Computed values

DFT (LDA) run on trigonal WSiC2 (space group No. 156), neutral Si-on-W antisite (site 1 of 2), 32-atom cell, chemical potentials of the pure elements (remark: doubtful: it includes the strain energy of another functional's geometry) finished: ΔE_f = 0.0 eV
DFT-PBEsol run on Fe, (111)-oriented film, thickness ≈ 7 Å, Ni substituted for the outermost Fe finished: magnetic moment = 2.2 μ_B/atom
DFT-PBE run on TiW (space group Cmmm), (010) surface, 9.0 Å film finished: D(E) averaged from about 0.2 eV below to about 0.2 eV above E_F = 1.409 states/eV per atom
RPBE run on BaZrAl4SiGe3 (space group Pm) (remark: doubtful: the k-mesh, or the interpolation on it, may be too coarse) finished: D(E) averaged from about 0.4 eV below to about 0.4 eV above E_F = 0.377 states/eV per atom
vdW-DF-C09 run on Y2Sc3InN6 (space group C2/m) (remark: doubtful: it includes the strain energy of another functional's geometry) finished: formation enthalpy = -1.9 eV per atom
DFT-PBE run on ZnSiS3 (space group Cc), (010) surface, 22.2 Å film (remark: doubtful: it includes the strain energy of another functional's geometry) finished: E_surf = 0.4 J m-2
DFT-PBEsol run on trigonal GaAlN2 (space group No. 156), neutral Al-on-Ga antisite, biaxially strained by -2% in the (0001) plane, supercell of 36 atoms, pure-element chemical potentials finished: ΔE_f = -1.9 eV
DFT-PBEsol run on hexagonal Be3Y2As4 (space group No. 187) finished: bulk modulus B_0 = 68 GPa
DFT-PBE run on orthorhombic Si3C2Ge (space group No. 25), neutral Si-on-Ge antisite, 24-atom supercell finished: D(E) averaged from about 0.4 eV below to about 0.4 eV above E_F = 0.130 states/eV per atom
PBE+D3(BJ) run on rhombohedral TlGaGe2Te2 (space group No. 160), neutral Ge-on-Tl antisite, 24-atom cell, chemical potentials of the pure elements finished: ΔE_f = 0.1 eV
DFT-PBE run on galena (PbS) (space group No. 225) finished: bulk modulus B_0 = 52 GPa [observed: bulk modulus = 52.9 GPa]
DFT-PBEsol run on orthorhombic W4MoN5 (space group No. 38), Zr replacing W (site 3 of 4), doped with 12.5% zirconium finished: D(E) averaged from about 0.4 eV below to about 0.4 eV above E_F = 0.469 states/eV per atom
WC run on tetragonal Tl4CdOCl4 (space group No. 139), neutral vacant Tl site, 30-atom supercell finished: calculated max. energy gap near E_F = 2.432 eV, calculated energy separation between the highest filled and lowest empty states = 0.115 eV
PET-MAD-S 1.6 (machine-learned potential) run on Ag (001), 12.2 Å thick finished: E_surf = 1.0 J m-2 [observed: Ag (Fm-3m): mean surface energy = 1.14 J/m² (crystal-vapor)]
r²SCAN+D3(BJ) run on monoclinic WSSe (space group No. 8), free-standing 2D crystal, 2 layers thick (remark: doubtful) finished: m_e* = 0.32 m₀
PET-OMAD-S (machine-learned potential) run on tetragonal Hf4CN2 (space group No. 119) finished: atomic volume = 13 Å³/atom
DFT-r2SCAN run on monoclinic Al6P5As (space group No. 6), neutral vacant P site (site 3 of 5), 24-atom supercell finished: calculated max. energy gap near E_F = 0.656 eV, calculated energy separation between the highest filled and lowest empty states = 0.000 eV
DFT (LDA) run on zinc blende SiGe (110), hydrogen-terminated film, 11.9 Å thick finished: ionization potential (IP) = 4.6 eV
PBE+D3(BJ) run on monoclinic Bi3SbSeTe5 (space group No. 8) finished: unit cell dimension a = 20.21 Å, unit-cell parameter b = 4.318 Å, cell length c = 7.474 Å, crystal density = 7.523 g/cm3, ⟨d_NN⟩ = 3.010 Å, lattice angle β of the conventional cell = 97.12 °
AM05 run on rock-salt BaO (space group Fm-3m), (110) surface, 5.9 Å film finished: ionization potential (IP) = 1.7 eV [observed: BaO (Fm-3m): ionisation energy = 5 eV (photoemission threshold)]
DFT-HSE06 run on monoclinic Hg4Zn4Se3STe4 (space group No. 6) (remark: doubtful: it includes the strain energy of another functional's geometry) finished: mixing enthalpy with respect to R3m HgZnSTe and R3m HgZnSeTe = -1.377 meV per atom
r²SCAN+D3(BJ) run on trigonal Cu2InScO4 (space group No. 164) finished: atomic volume = 13 Å³/atom
DFT-HSE06 run on alpha-quartz SiO2 (space group P3221), (10-10) surface, 11.4 Å film (remark: doubtful: the cell's symmetry or starting geometry may have kept it from a lower structure) finished: calculated smallest direct gap = 4.268 eV [observed: bulk SiO2 (P42/mnm): optical gap = 8.75 eV (single crystal, 290 K, optical absorption threshold)]
PET-OMAD-S (machine-learned potential) run on trigonal Ge2SiC (space group No. 156), neutral vacant Ge site (next to 1 C), 32-atom cell, chemical potentials of the pure elements finished: ΔE_f = 0.1 eV
DFT-PBE run on trigonal HgZn3S3Se (space group No. 156), Au replacing Hg, substitution level 1/4 (remark: doubtful: the moment doesn't fit the electron count, so bands are partly filled on this k-mesh) finished: total magnetic moment per cell = 0.556 μB, max. atomic spin moment m_s = 0.082 μB
DFT-PBE run on orthorhombic Fe3Ni2 (001) (space group No. 71), 20.0 Å thick finished: ⟨d_NN⟩ = 2.458 Å, vertical distance between the film's topmost and bottommost nuclei = 18.56 Å, smallest interatomic separation = 2.416 Å
DFT-PBE run on trigonal HfMoCN (space group No. 156), O replacing N, substitution level 1/9 finished: energy of substitution = -1.7 eV
DFT-PBE run on pyrite-type NiAs2 (space group Pa-3), (001) surface, 11.6 Å film finished: E_surf = 0.7 J m-2
DFT-PBEsol run on rock salt RbBr (space group No. 225), S replacing Br, doped with 25% sulfur finished: total magnetic moment per cell = 1 μB, max. atomic spin moment m_s = 0.455 μB
MACE-MPA-0 (machine-learned potential) run on orthorhombic Ta2WMoC4 (space group No. 38), neutral vacant Ta site (site 1 of 2), 24-atom cell, chemical potentials of the pure elements finished: ΔE_f = 4.3 eV
HSE06@PBE run on orthorhombic Ta2O5 (010) (space group No. 59), 6.5 Å thick finished: calculated smallest direct gap = 4.803 eV [observed: bulk Ta2O5 (Amm2): band gap = 4.0 eV (powder, diffuse reflectance)]
PET-MAD-S 1.6 (machine-learned potential) run on tetragonal Ti2WAl9 (space group No. 123), Si replacing Al (site 3 of 4), substitution level 1/18 finished: energy of substitution = 0.4 eV